Calculated properties

Experimentally, TiO2 (P42/mnm) has a volume of 10.41 Å³/atom (diffraction). When TiO2 (P4_2/nmc, #137) is calculated with PET-OMat-S (machine-learned potential), the mean atomic volume is 10.2 Å³/atom.
Experiment gives Cu2ZnSnSe4 (I-42m) a volume of 22.93 Å³/atom (diffraction). We ran MACE-MPA-0 (machine-learned potential) on Cu2ZnSnSe4 (I-42m) and found that its mean atomic volume is 23.9 Å³/atom.